When CoNiGeSi (space group Pmm2, orthorhombic) (+1.6% uniaxial strain along [001]) is calculated with PET-OMat-S (machine-learned potential) (remark: doubtful: it relaxed to a cell whose proportions differ from the given one's by over 8%), the atomic volume is 12.3 Å3/atom.
When Pb2ZrTiO6 (space group P4mm) (-1.2% biaxial strain in the (001) plane) is calculated with r2SCAN+rVV10, the atomic volume is 13.4 Å3/atom.
We ran WC on rhombohedral barium metatitanate (+2% biaxial strain in the (0001) plane) and found that its atomic volume is 13.2 Å3/atom. Measurements on unstrained BaTiO3 (R3m) find a volume of 12.84 Å³/atom (diffraction).
We ran LAK on Sr2BiTaO6 (space group R-3, rhombohedral) and found that its atomic volume is 15.2 Å3/atom.
When Mo4SSeTe6 (space group P3m1, trigonal) (+1.6% biaxial strain in the (0001) plane) is calculated with r2SCAN+rVV10, the atomic volume is 24.5 Å3/atom.
We ran Stillinger-Weber (force field) on Zn5S4Se (space group R3m, rhombohedral) (at 6 GPa) and found that its atomic volume is 19.3 Å3/atom.
When CsAlSeTe (space group Fmmm, orthorhombic) is calculated with PBE, the atomic volume is 35.7 Å3/atom.
When YScInN3 (space group P3m1, trigonal) (-3% biaxial strain in the (0001) plane) is calculated with PBE, the atomic volume is 12.5 Å3/atom.
We ran r2SCAN+D3(BJ) on CdAlS2Cl (space group P2/m, monoclinic) (at 1.5 GPa) and found that its atomic volume is 21.7 Å3/atom.
We ran MACE-MPA-0+D3(BJ) (machine-learned potential) on Co2GeSi (space group P21, monoclinic) and found that its atomic volume is 11.2 Å3/atom.
When Ru3Rh2Al5 (space group P4/mmm, tetragonal) (-2% biaxial strain in the (100) plane) is calculated with SevenNet-0 (machine-learned potential), the atomic volume is 13.4 Å3/atom.
When Ti2NbAlC2 (space group P3m1, trigonal) (at 12 GPa) is calculated with SevenNet-0 (machine-learned potential), the atomic volume is 12.3 Å3/atom.
When Ni4N (tetranickel nitride) (space group P-43m, cubic) (-1% biaxial strain in the (001) plane) is calculated with PBEsol, the atomic volume is 10.3 Å3/atom.
When ScAgBr4 (space group P2/m, monoclinic) is calculated with vdW-DF-C09, the atomic volume is 27.4 Å3/atom.
When HfSe2 (hafnium(IV) selenide) (space group Pa-3, cubic) is calculated with rev-vdW-DF2, the atomic volume is 23.9 Å3/atom.
When SiO2 (silicon(IV) oxide) (space group C2/c, monoclinic) (-0.75% biaxial strain in the (001) plane) is calculated with PBE, the atomic volume is 15.3 Å3/atom. In the lab, unstrained SiO2 (C2/c) shows a volume of 17.22 Å³/atom (diffraction).
When alpha-nickel sulphide (space group P63/mmc, hexagonal) (+2% biaxial strain in the (0001) plane) is calculated with RPBE, the atomic volume is 13.9 Å3/atom. In the lab, unstrained NiS (P63/mmc) shows a volume of 13.60 Å³/atom (diffraction).
We ran BLYP on body-centered cubic elemental potassium (remark: doubtful: the pseudopotential, basis or grid may have caused an error) and found that its atomic volume is 66.4 Å3/atom. Measurements on K (Im-3m) find a volume of 71.77 Å³/atom (66 K, diffraction).
We ran PBEsol on Zn2InAl3O8 (space group R-3m, rhombohedral) (at 8 GPa) and found that its atomic volume is 9.9 Å3/atom.
We ran MACE-MPA-0 (machine-learned potential) on Pb4S2SeTe (space group R3m, rhombohedral) and found that its atomic volume is 29.9 Å3/atom.
When antiperovskite Yb3SnO (space group Pm-3m, cubic) is calculated with MACE-MPA-0 (machine-learned potential), the atomic volume is 22.0 Å3/atom. When it is measured, the volume is 22.63 Å³/atom (diffraction).
When GeSi3 (space group P3m1, trigonal) (-0.8% uniaxial strain along [0001]) is calculated with MACE-MPA-0 (machine-learned potential), the atomic volume is 21.1 Å3/atom.
When GaB4N3As2 (space group Cm, monoclinic) is calculated with r2SCAN+D3(BJ), the atomic volume is 13.5 Å3/atom.
When ZrNbSi2 (space group Pmmm) (at 10 GPa) is calculated with PBEsol, the atomic volume is 15.4 Å3/atom.
When CdI2-type magnesium dibromide (space group P-3m1, trigonal) (+0.5% biaxial strain in the (0001) plane) is calculated with PET-OMat-S+D3(BJ) (machine-learned potential), the atomic volume is 26.5 Å3/atom.
We ran PBEsol on InS (indium(II) sulfide) (space group Pnnm, orthorhombic) (remark: doubtful: it relaxed to a cell whose proportions differ from the given one's by over 8%) and found that its atomic volume is 23.1 Å3/atom. Measurements on InS (Pnnm) find a volume of 23.29 Å³/atom (diffraction).
We ran PBEsol on Yb2Ti2O7 (space group Fd-3m) (+3% biaxial strain in the (001) plane) and found that its atomic volume is 11.6 Å3/atom. Measurements on unstrained Yb2Ti2O7 (Fd-3m) find a volume of 11.68 Å³/atom (diffraction).
When wurtzite GaN (space group P63mc) (-1.5% biaxial strain in the (0001) plane) is calculated with PET-OMat-S+D3(BJ) (machine-learned potential), the atomic volume is 11.2 Å3/atom. When unstrained GaN (P63mc) is measured, the volume is 11.52 Å³/atom (diffraction).
When wurtzite-derived magnesium germanium nitride is calculated with PET-MAD-S 1.6 (machine-learned potential), the atomic volume is 11.8 Å3/atom.
We ran rev-vdW-DF2 on W2Se3Te (space group P3m1, trigonal) and found that its atomic volume is 21.7 Å3/atom.
We ran PBE on IrPtAl2 (space group P4/mmm, tetragonal) and found that its atomic volume is 14.3 Å3/atom.
We ran PBEsol on GaInAl2O6 (space group P-3m1) and found that its atomic volume is 10.3 Å3/atom.